Simulation summary

When Sr2RuS4 in I4/mmm (at 2 GPa) is calculated with HSE06, the density of states within about 0.2 eV of the Fermi energy is 0.251 states/eV per atom. When LaAuCuGa2 in P4/nmm is calculated with LAK, the density of states within about 0.2 eV of the Fermi energy is 0.512 states/eV per atom. When titanium nickelide in No. 166 is calculated with HSE06, the density of states within about 0.2 eV of the Fermi energy is 0.521 states/eV per atom and the average v$_{F}$ is 2.268 10⁵ m/s. We ran WC on LaLuNi4Ga2 in P-6m2 and found that its density of states within about 0.2 eV of the Fermi energy is 0.578 states/eV per atom. When CaOsCoC$_{2}$ (calcium osmium cobalt carbide) in No. 119 is calculated with HISS, the density of states within about 0.2 eV of the Fermi energy is 0.230 states/eV per atom. We ran r²SCAN-L on CaInSn intermetallic in No. 194 (under an applied pressure of 1.5 GPa) and found that its density of states within about 0.2 eV of the Fermi energy is 0.330 states/eV per atom. We ran r²SCAN+SOC on Fe$_{2}$O (iron oxide) in No. 164 and found that its density of states within about 0.2 eV of the Fermi energy is 0.672 states/eV per atom, its highest spin moment of any atom is 3.288 μ_B and its max. abs. orbital moment on a single atom is 0.050 μ_B. In the lab, unstrained ZrFe2 (Fd-3m) shows an ordered moment of 2.11 μB (single crystal, for Fe, 4.2 K, polarized and unpolarized neutron diffraction). When C15 ZrFe$_{2}$ ((001) in-plane biaxial strain of -1.5%) is calculated with PBEsol, the density of states within about 0.2 eV of the Fermi energy is 0.951 states/eV per atom, the electron spin polarization in an energy window around E$_{F}$ is -17.28 %, the highest spin moment of any atom is 1.656 μ_B, the E$_{strained}$ − E$_{unstrained}$ is 4.921 meV per atom and the average of the two in-plane principal stresses (tension taken as positive) is -3.694 GPa. We ran rev-vdW-DF2 on SnReMoS$_{6}$ (tin rhenium molybdenum sulfide) in No. 156 and found that its density of states within about 0.2 eV of the Fermi energy is 0.478 states/eV per atom, its electron spin polarization in an energy window around E$_{F}$ is 47.43 % and its highest spin moment of any atom is 0.642 μ_B. When BaPdAs (barium palladium arsenide) in No. 187 is calculated with AM05 (remark: doubtful: the average over energy may be far from the value at the Fermi level itself, and can even change the other way), the density of states within about 0.2 eV of the Fermi energy is 0.665 states/eV per atom. We ran rev-vdW-DF2 on niobium gallium carbide MAX phase in No. 194 (+2.4% [11$\bar{2}$0] uniaxial strain) and found that its density of states within about 0.2 eV of the Fermi energy is 0.452 states/eV per atom. We ran LDA on Zr$_{2}$Nb$_{3}$Cr intermetallic in No. 166 and found that its density of states within about 0.2 eV of the Fermi energy is 1.603 states/eV per atom. When A15 Nb$_{3}$Rh is calculated with HSE06, the density of states within about 0.2 eV of the Fermi energy is 0.339 states/eV per atom. When ZrNbGaC (zirconium niobium gallium carbide) in No. 187 is calculated with r2SCAN, the density of states within about 0.2 eV of the Fermi energy is 0.323 states/eV per atom, the isotropic shear modulus μ (Hill approximation) is 100.2 GPa, the VRH Young's modulus is 249.7 GPa, the stiffness matrix element C11 is 290.0 GPa, the stiffness matrix element C12 is 97.58 GPa and the stiffness matrix element C13 is 108.7 GPa. We ran PBEsol on LiRhCo2C in P4/mmm and found that its density of states within about 0.2 eV of the Fermi energy is 0.930 states/eV per atom, its electron spin polarization in an energy window around E$_{F}$ is -75.84 %, its highest spin moment of any atom is 0.912 μ_B, its magnetocrystalline anisotropy energy (positive for an easy axis) is -0.156 meV per atom, its magnetocrystalline anisotropy energy density (positive for an easy axis) is -2.309 MJ/m³ and its orbital magnetic moment of the most magnetic element is 0.023 μ_B. When CaSr3Pd in I4mm (on the lattice of BaSr3Pd) is calculated with AM05, the density of states within about 0.2 eV of the Fermi energy is 0.759 states/eV per atom. We ran vdW-DF3-opt1 on EuGe2-type barium silicide (uniaxially strained by +1.6% along [11$\bar{2}$0], zero transverse strain) and found that its density of states within about 0.2 eV of the Fermi energy is 0.328 states/eV per atom and its average v$_{F}$ is 5.557 10⁵ m/s. When TiNbInC (titanium niobium indium carbide) in No. 164 is calculated with OFR2, the density of states within about 0.2 eV of the Fermi energy is 0.329 states/eV per atom. When Pt3Pd4Sn in C2/m is calculated with HSE06, the density of states within about 0.2 eV of the Fermi energy is 0.613 states/eV per atom. When Ta$_{4}$V$_{5}$ intermetallic in No. 139 is calculated with LDA, the density of states within about 0.2 eV of the Fermi energy is 1.538 states/eV per atom. We ran LDA on Nb6Cr2Sn in Imm2 (+3% biaxial strain in the (001) plane) and found that its density of states within about 0.2 eV of the Fermi energy is 1.113 states/eV per atom. Experimentally, TiCo2Sn (Fm-3m) has an ordered moment of 1.03 μB (for Co, Moment per Co). We ran PBEsol on Heusler TiCo$_{2}$Sn and found that its density of states within about 0.2 eV of the Fermi energy is 0.437 states/eV per atom, its average v$_{F}$ is 2.613 10⁵ m/s and its highest spin moment of any atom is 1.058 μ_B. We ran PBEsol on NiCo3B2 in Fmm2 and found that its density of states within about 0.2 eV of the Fermi energy is 1.166 states/eV per atom, its electron spin polarization in an energy window around E$_{F}$ is -49.04 % and its highest spin moment of any atom is 0.735 μ_B. We ran rMS-RPBEl on Ta$_{2}$RhTe$_{6}$ (tantalum rhodium telluride) in No. 12 and found that its density of states within about 0.2 eV of the Fermi energy is 0.507 states/eV per atom. When CoNi$_{2}$Hg intermetallic in No. 123 is calculated with PBEsol+SOC, the density of states within about 0.2 eV of the Fermi energy is 1.079 states/eV per atom, the highest spin moment of any atom is 1.772 μ_B and the max. abs. orbital moment on a single atom is 0.086 μ_B. We ran TPSS on S4 Te2 Ti3 in No. 164 and found that its density of states within about 0.2 eV of the Fermi energy is 0.387 states/eV per atom. We ran LDA on NbMnRuGa intermetallic in No. 216 ((001) in-plane biaxial strain of -4.5%) and found that its density of states within about 0.2 eV of the Fermi energy is 0.991 states/eV per atom, its average v$_{F}$ is 2.471 10⁵ m/s, its electron spin polarization in an energy window around E$_{F}$ is -25.92 %, its highest spin moment of any atom is 0.312 μ_B, its E$_{strained}$ − E$_{unstrained}$ is 54.24 meV per atom and its average of the two in-plane principal stresses (tension taken as positive) is -13.38 GPa. When Zn$_{2}$LaSi$_{2}$ (zinc lanthanum silicide) in No. 123 (with the lattice vectors of Mg$_{2}$LaSi$_{2}$) is calculated with HSE06, the density of states within about 0.2 eV of the Fermi energy is 0.232 states/eV per atom. We ran LDA on Nb$_{3}$Ir intermetallic in No. 223 and found that its density of states within about 0.2 eV of the Fermi energy is 0.691 states/eV per atom. We ran mBEEF on Ti5In in Cmmm (+1.5% uniaxial strain along [010], other dimensions held) and found that its density of states within about 0.2 eV of the Fermi energy is 1.329 states/eV per atom. When Zr$_{3}$Ni$_{4}$Zn$_{2}$ intermetallic in No. 12 is calculated with r2SCAN, the density of states within about 0.2 eV of the Fermi energy is 0.648 states/eV per atom. When CoAgCu$_{2}$Al$_{6}$ intermetallic in No. 156 is calculated with r2SCAN, the density of states within about 0.2 eV of the Fermi energy is 0.176 states/eV per atom, the isotropic shear modulus μ (Hill approximation) is 80.73 GPa, the VRH Young's modulus is 198.5 GPa, the stiffness matrix element C11 is 225.1 GPa, the stiffness matrix element C12 is 80.25 GPa and the stiffness matrix element C13 is 51.46 GPa.